First-principles data

C10H8 [P21/c], at 1.5 GPa / HSE06+D3(BJ) (remark: doubtful: the cell isn't fully relaxed) / volume per atom: 8.3 Å^3/atom [lab value: C10H8 (P21/c) at ambient pressure: volume 9.50 Å³/atom (80 K, diffraction)]
La2 Ni1 O6 Pt1 [C2/m, #12], all spins aligned parallel / GGA-PBEsol / volume per atom: 12.1 Å^3/atom
K1 O1 P2 Rb1 Sc2 [I4mm, #107] / GGA-PBEsol / volume per atom: 22.2 Å^3/atom
HfN [P63/mmc], -0.75% uniaxial strain along [0001] / MS-PBEl / volume per atom: 11.5 Å^3/atom [lab value: unstrained HfN (Fm-3m): volume 11.53 Å³/atom (diffraction)]
Ni1 Sc3 Zn2 [P-3m1, #164], under 6 GPa pressure / PET-MAD-S 1.6 (machine-learned potential) / volume per atom: 16.4 Å^3/atom
Cs3 O4 Ta1 [I-42m, #121] / LDA / volume per atom: 25.3 Å^3/atom
AuAsS [Pca21], +3% biaxial strain in the (001) plane / HSE06+D3 / volume per atom: 23.0 Å^3/atom
MgLu2B6 [P63/mmc] / r²SCAN / volume per atom: 10.7 Å^3/atom
As3 B1 In4 N2 [R3m, #160] / r²SCAN / volume per atom: 20.1 Å^3/atom
Hf2Sn [I4/mmm], +3% biaxial strain in the (001) plane / r²SCAN+SOC / volume per atom: 22.4 Å^3/atom
β-MoB [Cmcm], +1.6% uniaxial strain along [010] / r²SCAN+D3(BJ)-ATM / volume per atom: 10.3 Å^3/atom [lab value: unstrained MoB (I41/amd): volume 10.23 Å³/atom (diffraction)]
B1 Ca2 Pd6 [Fm-3m, #225] / PET-MAD-S 1.6 (machine-learned potential) / volume per atom: 16.1 Å^3/atom
Be4 Fe1 Ge1 [F-43m, #216] / GGA-PBEsol / volume per atom: 8.7 Å^3/atom
Ba1 Pb2 Te3 [P-3m1, #164], (0001) biaxial strain, ε = -1% / HSE / volume per atom: 37.1 Å^3/atom
SiCl3 [R-3], at 0.5 GPa / r²SCAN+D3(BJ) / volume per atom: 26.9 Å^3/atom
MnCo2Zn [R-3m] / r²SCAN (remark: not the ground state; doubtful) / volume per atom: 11.8 Å^3/atom
In2 O2 Sc1 Si1 [C2/c, #15], under 1 GPa pressure / GGA-PBEsol / volume per atom: 17.3 Å^3/atom
C4H8I4Sn [P-421c, #114], under 1.5 GPa pressure / rVV10 / volume per atom: 16.9 Å^3/atom [lab value: C4H8I4Sn (P-421c) at ambient pressure: volume 19.25 Å³/atom (298 K, diffraction)]
Fe1 Hf3 [Pm-3n, #223] / AM05 (remark: not the ground state) / volume per atom: 18.1 Å^3/atom
chalcopyrite AgAlS2 [I-42d], at 1 GPa / HSE / volume per atom: 21.0 Å^3/atom [lab value: AgAlS2 (I-42d) at ambient pressure: volume 20.80 Å³/atom (diffraction)]
Ag1 Al2 Cu3 Ga2 Te8 [C2, #5], (001) biaxial strain, ε = +0.8% / r²SCAN / volume per atom: 28.4 Å^3/atom
Fe3 Hf4 Rh1 [P4/mmm, #123] / HSE12s (remark: doubtful) / volume per atom: 17.7 Å^3/atom
Ca2SnO4 [Pbam], +3% biaxial strain in the (010) plane / rigid-ion Morse (force field) / volume per atom: 13.5 Å^3/atom [lab value: unstrained Ca2SnO4 (Pbam): volume 13.02 Å³/atom (diffraction)]
Se4 Te1 Zn5 [I4/mmm, #139] / GGA-PBEsol / volume per atom: 19.3 Å^3/atom
IrNiSi [P4/nmm], at 6 GPa / GGA-PBEsol / volume per atom: 11.9 Å^3/atom
Ga1 La1 Zn1 [P63/mmc, #194] / HISS / volume per atom: 23.6 Å^3/atom
S1 Se4 Sn5 [C2/m, #12], under 3 GPa pressure / LDA / volume per atom: 24.6 Å^3/atom
Ca1 Ga1 Pd1 [P21/c, #14] / r²SCAN / volume per atom: 20.7 Å^3/atom
Co1 Sc1 Si2 Ta1 [C2/m, #12], under 8 GPa pressure / SevenNet-l3i5 (machine-learned potential) / volume per atom: 14.3 Å^3/atom
Co6 Ga1 Mn5 [Cmmm, #65] / MACE-MPA-0 (machine-learned potential) / volume per atom: 11.9 Å^3/atom
Fe2 O1 [P-3m1, #164] / SevenNet-l3i5 (machine-learned potential) / volume per atom: 13.7 Å^3/atom
C2 Ga1 Pb1 Sc4 [P-6m2, #187] / PET-OMAD-S (machine-learned potential) / volume per atom: 17.6 Å^3/atom